Computed values

Crystal  Symmetry  Case  Method  Volume [Å³ per atom]  experimental value
Al₂In₂LaY  #164  -  PET-OMAD-S (machine-learned potential)  24.0  -
wurtzite magnesium selenide  #186  +1% biaxial strain parallel to (0001)  PBEsol+D3(BJ)  25.5  -
AuGaHgY  #216  -  PET-OMat-S (machine-learned potential)  21.2  -
AlBMo MAB phase  -  -  HSE06  11.4  volume 11.61 Å³/atom (diffraction)
CdS  P42/mnm  -2.4% uniaxial strain along [110]  Stillinger-Weber (force field)  26.9  unstrained CdS (F-43m): volume 24.81 Å³/atom (diffraction)
Co2PtPdSi2  P4mm  +0.75% uniaxial strain along [110]  vdW-DF-cx  12.5  -
Pt₆TaW  #187  -  r²SCAN  15.4  -
Nb₂Se₅  #15  -  vdW-DF3-opt1  23.2  -